First-principles data

crystal & space group & system & functional & result & measured \\
\hline
ReAl$_7$La$_4$Sr$_4$O$_{24}$ & P$\bar{4}$3m & - & DFT-r2SCAN & volume 11.1 Å³ per atom & - \\
Be$_4$ZnMgN$_4$ & P$\bar{3}$m1 & gap: HSE06 & r2SCAN with the gap of HSE06, with independent particles & highest principal long-wave refractive index 2.21; energy of the single oscillator that stands for its dispersion 9.5 eV & - \\
ZnYGe & P6$_3$/mmc & (11$\bar{2}$8) surface & DFT-r2SCAN & work function 3.87 eV & - \\
Na2Sn2O3 & I213 & - & DFT-r2SCAN & volume 16.5 Å³ per atom & - \\
CuAl2-type FeGe$_2$ & - & - & r2SCAN+DMFT at 600 K with a fixed double counting, paramagnetic, with an assumed rate for phonons & resistivity at 600 K by DMFT 70 μΩ cm & - \\
Hg2Ni3SbO8 & P43212 & temperature: 300 & r2SCAN+U & share of the heat-carrying phonons' scattering that is by four-phonon collisions at 300 K by the Boltzmann equation in r2SCAN+U 7.3 %; free path beyond which half of the heat is carried at 300 K by the Boltzmann equation in r2SCAN+U 33.7 nm & - \\
Cu$_3$CsO$_2$ & P$\bar{3}$m1 & temperature: 300, bands: hse06, carriers: holes, doping: 19 & r2SCAN's bands fitted to HSE06's (with spin-orbit coupling) & band gap of the bands used, in HSE06 with spin-orbit coupling 2.76 eV & - \\
CaTa2O6 & P-31m & - & DFT-r2SCAN & volume 13.3 Å³ per atom & CaTa2O6 (Pnma): volume 12.41 Å³/atom (diffraction) \\
Zn$_2$SiS$_2$ & Imm2 & - & G0W0@r2SCAN (with r2SCAN's spin-orbit coupling added) & calculated least direct gap by G0W0 with spin-orbit coupling 2.75 eV; calculated excess of the least direct gap over the band gap by G0W0 with spin-orbit coupling 0.14 eV & - \\
Re$_2$TlKO$_8$ & I$\bar{4}$ & - & DFT-HSE06 & calculated least direct gap 4.62 eV & - \\
MgAg2Sn & Fm-3m & - & DFT-r2SCAN & volume 19.5 Å³ per atom & - \\
SrZn2Sb2 & P-3m1 & (01-12) surface & r2SCAN+rVV10 & surface energy 0.60 J/m² & - \\
Pb2GaSbSe5 & Pnma & - & DFT-r2SCAN & density 6.30 g/cm³; energy above competing phases 22 meV/atom; cohesive energy 3.19 eV/atom & - \\
V$_7$Ti & Im$\bar{3}$m & - & DFT-r2SCAN & density 5.94 g/cm³; cohesive energy 4.63 eV/atom; states at Fermi level 1.381 per eV per atom & - \\
chalcopyrite ZnSiP$_2$ & - & - & DFT-HSE06 & complexity factor of the electrons in HSE06 1.3; electron mass in HSE06, in the lightest direction 0.27 mₑ; electron mass in HSE06, in the heaviest direction 0.90 mₑ; least vertical distance from the electrons' band to the next, near its edge, in HSE06 0.53 eV; assured complexity factor of the electrons in HSE06 1.2; assured density-of-states mass of the electrons in HSE06 0.41 mₑ & - \\
Zr2NbSe & P4/nmm & - & DFT-r2SCAN & shear modulus 39 GPa; Young's modulus 97 GPa & - \\
InCuGe$_2$N$_4$ & I$\bar{4}$ & (103) surface & r2SCAN+rVV10 & surface energy 2.15 J/m² & - \\
BiCuO2 & P21/m & - & r2SCAN+rVV10 & density 8.03 g/cm³; energy above competing phases 62 meV/atom; cohesive energy 4.07 eV/atom & - \\
ZrCdTl$_2$Se$_4$ & I$\bar{4}$2m & - & r2SCAN+rVV10 & shear modulus 11.6 GPa; Young's modulus 31 GPa & - \\
HgAg$_2$SiTe$_4$ & Pmn2$_1$ & - & DFT-r2SCAN & shear modulus 15 GPa; Young's modulus 39 GPa & - \\
Zr$_4$Na$_3$Se$_7$ & R3 & - & DFT-r2SCAN & net magnetic moment 0.00 μB per atom & - \\
Os$_3$Ti$_3$SiP$_2$ & P$\bar{6}$2m & - & r2SCAN+rVV10 & volume 13.9 Å³ per atom & - \\
TiHfN$_2$ & P6$_3$/mmc & - & DFT-r2SCAN & formation energy -1.88 eV per atom & - \\
Sn$_4$AsP$_3$ & P$\bar{3}$ & - & r2SCAN+rVV10 & formation energy -0.05 eV per atom & - \\
TaHfZnN$_3$ & R3m & - & r2SCAN+rVV10 & volume 11.3 Å³ per atom & - \\
NbHfONS$_2$ & R3m & - & G0W0@r2SCAN (with r2SCAN's spin-orbit coupling added) & calculated least direct gap by G0W0 with spin-orbit coupling 1.81 eV; calculated excess of the least direct gap over the band gap by G0W0 with spin-orbit coupling 0.19 eV & - \\
CdTlRbSe$_3$ & Cc & - & DFT-HSE06 & calculated least direct gap 1.63 eV & - \\
Pd$_3$CuO$_4$ & Pnnm & temperature: 300 & Boltzmann equation in PET-OMat, on a structure that the potential relaxed and DFT didn't & mean lattice thermal conductivity at 300 K by the Boltzmann equation in a learned potential 35.05 W/(m K); lattice thermal conductivity in its best direction at 300 K by the Boltzmann equation in a learned potential 39.13 W/(m K); lattice thermal conductivity in its worst direction at 300 K by the Boltzmann equation in a learned potential 31.88 W/(m K); ratio of the best direction's lattice thermal conductivity to the worst's at 300 K by the Boltzmann equation in a learned potential 1.23; mean lattice thermal conductivity with one isotope of each element at 300 K by the Boltzmann equation in a learned potential 37.30 W/(m K); mean width of the phonons, as a share of their frequency, at 300 K by the Boltzmann equation in a learned potential 0.68 % & - \\
Sn$_2$Zn$_3$Cs$_2$ & I2$_1$3 & (100) surface & DFT-r2SCAN & surface energy 0.35 J/m² & - \\
La$_4$O$_4$Se$_2$S & Amm2 & - & DFT-r2SCAN & formation energy -3.13 eV per atom & - \\
CuCsO & Cmcm & temperature: 900, bands: hse06, carriers: electrons, doping: 19 & derived from AMSET without the carriers' screening of phonons (r2SCAN's bands fitted to HSE06's, with spin-orbit coupling), and from the phonons' Boltzmann equation (r2SCAN+U) & peak figure of merit with electrons at 900 K for the lattice scaled from 300 K 0.62 & - \\
InAu$_3$Ag$_3$ & R3 & (11$\bar{2}$0) surface & DFT-r2SCAN & surface energy 0.95 J/m² & - \\